Computed values

| crystal | symmetry | case | method | remark | result | measured |
|---|---|---|---|---|---|---|
| Ba2GeP2 | P21/c | - | HSE06 | - | calculated band gap 0.9 eV | - |
| chalcopyrite magnesium silicon arsenide | - | - | r2SCAN+rVV10 | - | lattice thermal conductivity along the a axis at 300 K from the Boltzmann transport equation with r2SCAN 19.60 W/m·K; κL along b at 300 K (r2SCAN, phonon BTE) 19.60 W/m·K; lattice contribution to the c-axis thermal conductivity at 300 K from Boltzmann transport theory at the r2SCAN level 19.88 W/m·K; cutoff MFP giving half of the total lattice thermal conductivity at 300 K by the BTE with the r2SCAN meta-GGA 215.0 nm; direction-averaged phonon thermal conductivity of the isotopically pure crystal at 300 K from the Boltzmann transport equation with r2SCAN 19.91 W/m·K; relative weight of four-phonon processes in the scattering of heat-conducting phonons at 300 K (r2SCAN Boltzmann transport) 11.0 % | - |
| half-Heusler LiMgSb | - | - | r²SCAN | - | r2SCAN Boltzmann-transport lattice thermal conductivity κl along the best-conducting direction at 300 K 10.70 W/m·K | - |
| CaIn10O16 | R3m | - | r²SCAN | - | lattice thermal conductivity along the a axis at 300 K from the Boltzmann transport equation with r2SCAN 5.86 W/m·K; κL along b at 300 K (r2SCAN, phonon BTE) 5.86 W/m·K; lattice contribution to the c-axis thermal conductivity at 300 K from Boltzmann transport theory at the r2SCAN level 5.32 W/m·K; cutoff MFP giving half of the total lattice thermal conductivity at 300 K by the BTE with the r2SCAN meta-GGA 55.2 nm; direction-averaged phonon thermal conductivity of the isotopically pure crystal at 300 K from the Boltzmann transport equation with r2SCAN 5.68 W/m·K; relative weight of four-phonon processes in the scattering of heat-conducting phonons at 300 K (r2SCAN Boltzmann transport) 4.9 % | - |
| LaZrSbO6 | P312 | - | r²SCAN | without LO-TO splitting | maximum zone-center phonon frequency (no LO-TO splitting) 658 cm^-1 | - |
| Na3VO4 (trisodium orthovanadate) | Pmn21 | - | r2SCANh | - | formation energy per atom -2.3 eV per atom | Na3VO4 (cubic): formation enthalpy -1841.4 kJ/mol, or -2.3856 eV/atom (298 K) |
| TlPr4Te3 | I4/mmm | - | r2SCAN+rVV10 | - | plasma frequency anisotropy ωp,mid/ωp,max along the principal axes 1; solar-weighted absorptance of a planar surface 56 %; localized surface plasmon resonance quality factor −ε1/ε2 at 800 nm 0.02; R at 800 nm 48 %; difference in reflectivity between polarization directions at a wavelength of 800 nm 7 points | - |
| Sc2AsS | R-3m | - | r2SCAN with the coupling to phonons | - | Sommerfeld constant γ from r2SCAN 4.59 mJ/(mol K²) | - |
| La2Ni3ZnSi4 | P-4m2 | - | r²SCAN | - | plasma frequency anisotropy ωp,mid/ωp,max along the principal axes 0.87; solar-weighted absorptance of a planar surface 47 %; visible light transmission (VLT) at 10 nm film thickness 32 %; localized surface plasmon resonance quality factor −ε1/ε2 at 633 nm 0.00; R at 633 nm 45 %; difference in reflectivity between polarization directions at a wavelength of 633 nm 2 points | - |
| InSbSe | Pm | - | Meep, on r2SCAN+rVV10 with the gap of HSE06 | - | wire-grid polarizer extinction ratio at 193 nm 19.2 dB; wire grid polarizer transmission (193 nm) 30 % | - |
| Ba2TaN3 | C2/c | - | r2SCAN, quasi-harmonic to first order | - | r2SCAN-calculated average linear thermal expansivity at T = 300 K 10.5 ppm/°C; mean linear CTE (300–1000 K, r2SCAN) 11.2 ppm/°C; r2SCAN Grüneisen parameter γ at 300 K 1.20; isochoric temperature derivative of pressure at 300 K from r2SCAN 2.03 MPa/K | - |
| LaCoSb2 | P4/nmm | (1 0 1)-oriented surface | r²SCAN | - | work function φ 4.3 eV | - |
| LiVO3 | R-3 | temperature: 900, bands: hse06, carriers: electrons, doping: 19 | AMSET without the carriers' screening of phonons (r2SCAN's bands fitted to HSE06's, with spin-orbit coupling) | - | electron mobility at 900 K (AMSET) 0.0 cm² V⁻¹ s⁻¹; electron mobility μe at 900 K along the second-highest-mobility axis (AMSET) 1 cm² V⁻¹ s⁻¹; relative contribution of polar optical phonons to electron scattering in the pure crystal at 900 K 96 %; inverse electron lifetime due to polar phonons in the impurity-free crystal at 900 K 860.6 per ps; μn from AMSET at 900 K and 10¹⁹ electrons/cm³ 0.0 cm² V⁻¹ s⁻¹; electrical conductivity at an electron concentration of 10¹⁹ cm⁻³ and 900 K (AMSET) 1 S/cm | - |
| MgAg2In3 | P-4m2 | spin-orbit: if heavy | isotropic Eliashberg theory in r2SCAN | - | Tc (isotropic Migdal–Eliashberg) 0.2 K | - |
| Pb3TiO5 | P21 | - | a fit to the RPA's screening (on r2SCAN's bands) | - | screening wavenumber 1.28 Å⁻¹ | - |
| Ga7Te10 | R32 | - | a fit to the RPA's screening (on r2SCAN's bands) | - | screening wavenumber 1.15 Å⁻¹ | - |
| WC-type niobium(III) nitride | - | - | r²SCAN | - | G-modulus 226 GPa; modulus of elasticity in tension 553 GPa | NbN (hexagonal epsilon-NbN, P63/mmc): shear modulus 200.5 GPa (ceramic, 300 K, ultrasonic interferometry); NbN (ε, hexagonal, P63/mmc): Young's modulus 483.4 GPa |
| Hf3ZrN | Pm | - | r²SCAN | - | resistivity ρ at 300 K 51 μΩ-cm | - |
| ZnAs2 (zinc diarsenide) | P21/c | - | r²SCAN | - | lattice thermal conductivity along the a axis at 300 K from the Boltzmann transport equation with r2SCAN 9.68 W/m·K; κL along b at 300 K (r2SCAN, phonon BTE) 9.36 W/m·K; lattice contribution to the c-axis thermal conductivity at 300 K from Boltzmann transport theory at the r2SCAN level 12.29 W/m·K; cutoff MFP giving half of the total lattice thermal conductivity at 300 K by the BTE with the r2SCAN meta-GGA 195.1 nm; direction-averaged phonon thermal conductivity of the isotopically pure crystal at 300 K from the Boltzmann transport equation with r2SCAN 10.53 W/m·K; relative weight of four-phonon processes in the scattering of heat-conducting phonons at 300 K (r2SCAN Boltzmann transport) 7.0 % | - |
| PbNb2O6 (lead niobate) | C2/c | - | DD-r2SCANH with spin-orbit coupling | - | calculated band gap 4.3 eV | - |
| MgTi3 | P63/mmc | - | r²SCAN | - | vF (rms) 2.95 10⁵ m/s; plasma frequency ωp along a 1.45 eV; plasma frequency along the b axis 1.45 eV; plasma frequency ωp along c 2.55 eV | - |
| Ag4Mo5O17 | P-1 | - | r²SCAN | - | incompressibility 60 GPa | - |
| MgZn3O4 | Cm | - | a fit to the RPA's screening (on r2SCAN's bands) | - | screening wavenumber 1.39 Å⁻¹ | - |
| BiInS3 | P21/m | temperature: 600, bands: hse06, carriers: electrons, doping: 19 | AMSET without the carriers' screening of phonons (r2SCAN's bands fitted to HSE06's, without spin-orbit coupling) | - | electron mobility at 600 K (AMSET) 24 cm² V⁻¹ s⁻¹; electron mobility μe at 600 K along the second-highest-mobility axis (AMSET) 17 cm² V⁻¹ s⁻¹; relative contribution of polar optical phonons to electron scattering in the pure crystal at 600 K 97 %; inverse electron lifetime due to polar phonons in the impurity-free crystal at 600 K 190.0 per ps; μn from AMSET at 600 K and 10¹⁹ electrons/cm³ 22 cm² V⁻¹ s⁻¹; electrical conductivity at an electron concentration of 10¹⁹ cm⁻³ and 600 K (AMSET) 35 S/cm | - |